DFT results

crystal & space group & system & theory & remark & result & experimental value \\
\hline
ZnMnF4 & Pnc2 & neutral zinc antisite on the manganese site (Zn_{Mn}), 24-atom cell & r2SCAN0 & not the ground state & calculated max. energy gap near EF 5.077 eV; calculated energy of the lowest unoccupied state relative to the highest occupied state 5.077 eV; total magnetic moment per cell 15 Bohr magnetons; maximum atom-resolved spin moment 4.478 Bohr magnetons & - \\
PbBi2S4 & R-3m & - & hybrid DFT (HSE06) & - & calculated max. energy gap near EF 1.347 eV; calculated energy of the lowest unoccupied state relative to the highest occupied state 1.347 eV & - \\
Sb2Se2Te & R-3m & - & DFT (r2SCAN) & - & calculated max. energy gap near EF 0.500 eV; calculated energy of the lowest unoccupied state relative to the highest occupied state 0.500 eV & - \\
indium titanate & Cmcm & - & PBEsol+U & - & calculated max. energy gap near EF 2.579 eV; calculated energy of the lowest unoccupied state relative to the highest occupied state 2.579 eV & - \\
Fr2PdSe2 & Immm & P substituting for Se, 1 in 14 & MN15 & - & calculated max. energy gap near EF 2.636 eV; calculated energy of the lowest unoccupied state relative to the highest occupied state 2.636 eV; total magnetic moment per cell 1 Bohr magnetons; maximum atom-resolved spin moment 0.338 Bohr magnetons & - \\
BeGaAlSe4 & I-4 & Pb substituting for Al, 1 in 8 & hybrid DFT (HSE06) & - & calculated max. energy gap near EF 0.829 eV; calculated energy of the lowest unoccupied state relative to the highest occupied state 0.268 eV; maximum atom-resolved spin moment 0.119 Bohr magnetons & - \\
RuLaCa2O6 & R-3 & - & hybrid DFT (HSE06) & - & calculated max. energy gap near EF 2.415 eV; calculated energy of the lowest unoccupied state relative to the highest occupied state 2.415 eV; maximum atom-resolved spin moment 2.220 Bohr magnetons & - \\
Li8PbNa7S8 & C2/m & close pair & hybrid DFT (HSE06) & - & calculated max. energy gap near EF 1.921 eV; calculated energy of the lowest unoccupied state relative to the highest occupied state 1.508 eV; energy change ΔE on forming the pair from isolated defects -1.091 eV & - \\
Al4GaP4As & Cm & - & HSE12 & - & calculated max. energy gap near EF 2.404 eV; calculated energy of the lowest unoccupied state relative to the highest occupied state 2.404 eV & - \\
magnesium aluminum oxide & Cmcm & magnesium-site silver (Ag_{Mg}), 1 in 10 & hybrid DFT (HSE06) & - & calculated max. energy gap near EF 3.894 eV; calculated energy of the lowest unoccupied state relative to the highest occupied state 2.413 eV; total magnetic moment per cell 1 Bohr magnetons; maximum atom-resolved spin moment 0.500 Bohr magnetons & - \\
stannite Cu2CdSnS4 & I-42m & Te substituting for Cu, 1 in 8 & N12-SX & - & calculated max. energy gap near EF 0.749 eV; calculated energy of the lowest unoccupied state relative to the highest occupied state 0.000 eV & undoped Cu2CdSnS4 (I-42m): band gap 1.38 eV \\
Al3Ga4N7 & Cm & - & hybrid DFT (HSE06) & - & calculated max. energy gap near EF 3.967 eV; calculated energy of the lowest unoccupied state relative to the highest occupied state 3.967 eV & - \\
AgAuF6 & P312 & - & hybrid DFT (HSE06) & - & calculated max. energy gap near EF 2.542 eV; calculated energy of the lowest unoccupied state relative to the highest occupied state 2.542 eV & - \\
tantala & Cmcm & neutral hydrogen interstitial defect (H_{i}), 42-atom cell & r2SCAN+D3(BJ)-ATM & - & calculated max. energy gap near EF 3.653 eV; calculated energy of the lowest unoccupied state relative to the highest occupied state 0.000 eV & undoped Ta2O5 (phase not stated): band gap 3.9 eV \\
IrK2RbH6 & Fm-3m & rubidium-site cesium (Cs_{Rb}), 1 in 4 & WC & - & calculated max. energy gap near EF 3.143 eV; calculated energy of the lowest unoccupied state relative to the highest occupied state 3.143 eV & - \\
silicon dioxide & P6322 & silicon-site iridium (Ir_{Si}), 1 in 12 & DSH & doubtful & calculated max. energy gap near EF 6.159 eV & undoped SiO2 (phase not stated): band gap 9.0 eV (300 K) \\
Cd2Hg2SeTe3 & Amm2 & neutral Te-on-Cd antisite (next to 2 Se and 2 Te), 32-atom cell & DFT (r2SCAN) & - & calculated max. energy gap near EF 0.351 eV; calculated energy of the lowest unoccupied state relative to the highest occupied state 0.351 eV & - \\
α-niobium dioxide & I41/a & - & hybrid DFT (HSE06) & - & calculated max. energy gap near EF 1.510 eV; calculated energy of the lowest unoccupied state relative to the highest occupied state 1.510 eV & band gap 0.88 eV \\
MgH2OCl2 & Pnma & chlorine-site selenium (Se_{Cl}) (4-fold site), 6.25% Se & hybrid DFT (HSE06) & - & calculated max. energy gap near EF 3.407 eV; calculated energy of the lowest unoccupied state relative to the highest occupied state 1.756 eV; total magnetic moment per cell 1 Bohr magnetons; maximum atom-resolved spin moment 0.532 Bohr magnetons & - \\
CdAgCsTe2 & I-4m2 & tellurium-site bismuth (Bi_{Te}), 10% Bi & DFT (PBEsol) & - & calculated max. energy gap near EF 0.616 eV; calculated energy of the lowest unoccupied state relative to the highest occupied state 0.000 eV & - \\
PbMgCs2 & Cmcm & neutral helium interstitial defect (He_{i}), 32-atom cell & hybrid DFT (HSE06) & - & calculated max. energy gap near EF 0.380 eV; calculated energy of the lowest unoccupied state relative to the highest occupied state 0.380 eV & - \\
TiZrGe2O8 & Cmm2 & germanium-site palladium (Pd_{Ge}) (site 1 of 2), 1 in 4 & GW (G0W0 from HSE06) & - & calculated max. energy gap near EF 3.071 eV; calculated energy of the lowest unoccupied state relative to the highest occupied state 3.071 eV & - \\
Sn2Ge5Si & Pmm2 & neutral silicon antisite on the germanium site (Si_{Ge}) (site 3 of 5), 32-atom cell & hybrid DFT (HSE06) & - & calculated max. energy gap near EF 0.266 eV; calculated energy of the lowest unoccupied state relative to the highest occupied state 0.266 eV & - \\
α-PbO2-type manganese difluoride & - & neutral missing fluorine atom (v_{F}), 24-atom cell & hybrid DFT (HSE06) & - & calculated max. energy gap near EF 2.259 eV; calculated energy of the lowest unoccupied state relative to the highest occupied state 1.272 eV; total magnetic moment per cell 1 Bohr magnetons; maximum atom-resolved spin moment 4.509 Bohr magnetons & undoped MnF2 (rutile, P42/mnm): band gap 9.0 eV \\